We ran PBEsol+DMFT on the FeCoPt (100) surface (space group I4mm, #107) (5.3 Å film) and found that its calculated band gap is 0.0 eV.
When a (100)-oriented film of Co3PtPd2 (about 11 Å thick (on the ordered crystal's own axes), with Ir for the outermost Pd) is calculated with HISS, the calculated band gap is 0.0 eV.
We ran PBEsol+DMFT on the (001) surface of FeCoNi3 (space group Cmcm) (3.5 Å film) and found that its calculated band gap is 0.0 eV.
When a (010) film of Y2CuTe (about 11 Å thick (on the ordered crystal's own axes)) is calculated with DFT (PBEsol), the calculated band gap is 0.0 eV.
We ran hybrid DFT (HSE06) on the (110) surface of NaTaN2 (space group I-42d) (3.8 Å film) and found that its calculated band gap is 1.9 eV.
When the YCuIn (10-10) surface (space group P-62m, #189) (12.9 Å film) is calculated with DFT (r2SCAN), the calculated band gap is 0.0 eV.
We ran SCAN on the Sr2Sc2O5 (110) surface (space group C2/m, #12) (7.7 Å film) and found that its calculated band gap is 3.3 eV.
We ran hybrid DFT (HSE06) on the (110) surface of La3NTeSe (space group P21/m) (7.6 Å film) and found that its calculated band gap is 0.0 eV.
When the CoPtNi2Al4 (110) surface (space group P4mm, #99) (6.1 Å film) is calculated with hybrid DFT (HSE06), the calculated band gap is 0.0 eV.
When Ca3LaRh4Sn8 (space group Cm) is calculated with DFT (r2SCAN), the calculated band gap is 0.0 eV.
We ran HSE06+D3 on B4TeSe3S4 (space group P1, #1) and found that its calculated band gap is 2.5 eV.
When the NaOsO3 (001) surface (space group Pnma, #62) (10.6 Å film) is calculated with DFT (r2SCAN), the calculated band gap is 0.0 eV. As measured, bulk NaOsO3 (Pnma) has a band gap of 0.1 eV (extrapolated to 0 K, by optical conductivity).
We ran HSE03 on the (010) surface of V9Cu (space group Cmmm) (4.0 Å film) and found that its calculated band gap is 0.0 eV.
We ran evGW0@r2SCAN on Cu4C4N4TeSeS2 (space group Cm) and found that its calculated band gap is 3.0 eV.
When the Ba4TeI4 (001) surface (space group C2/m, #12) (10.3 Å film) is calculated with HISS+SOC, the calculated band gap is 0.0 eV.
When the TiNbMoAl (110) surface (space group P4mm, #99) (6.9 Å film) is calculated with DFT (r2SCAN), the calculated band gap is 0.0 eV.
When a 2D slab of Ge2SnF8 (space group C2/m, #12) (3 layers) is calculated with optB88-vdW, the calculated band gap is 3.5 eV.
We ran HISS on the (11-20) surface of Cd3STe2 (space group P3m1) (4.4 Å film) and found that its calculated band gap is 3.2 eV.
When Hf2Ni2GaBi (space group I-42d) is calculated with hybrid DFT (HSE06) (remark: doubtful), the calculated band gap is 0.5 eV.
We ran hybrid DFT (HSE06) on Ba2PbCaSe3S (space group P1, #1) and found that its calculated band gap is 2.7 eV.
When InGa3As3P (space group Cm, #8) is calculated with r2SCAN-L, the calculated band gap is 0.6 eV.
We ran r2SCAN+D3(BJ) on the CdZn4S3Te2 (010) surface (space group Imm2, #44) (8.1 Å film) and found that its calculated band gap is 1.4 eV.
We ran hybrid DFT (HSE06) on the Sc4Pd2NiZn (11-20) surface (space group R-3m, #166) (11.5 Å film) and found that its calculated band gap is 0.0 eV.
When the (11-20) surface of CsRhSe2 (space group P-3m1) (9.7 Å film) is calculated with HISS, the calculated band gap is 1.3 eV.